[DFT (r2SCAN)] CuSeO4·H2O (P-1): volume = 10.7 Å³ per atom; vs observed: volume = 10.67 Å³/atom (diffraction)
[DFT (PBE)] LiPd2Tl (Fm-3m): volume = 16.7 Å³ per atom
[r2SCAN+U] Na4NiPd3F12 (R3): volume = 13.2 Å³ per atom
[DFT (r2SCAN)] Rb5Cd2Tl11 (Amm2): volume = 36.8 Å³ per atom
[DFT (r2SCAN)] WMoPt2 (Pmm2), spin polarisation off: volume = 15.2 Å³ per atom
[hybrid DFT (HSE06)] NaLu2NbO6 (Pc): volume = 12.5 Å³ per atom
[DFT (r2SCAN)] HfO (P-62m): volume = 12.4 Å³ per atom
[DFT (r2SCAN)] Sc3In3Sn4 (Cmmm): volume = 23.3 Å³ per atom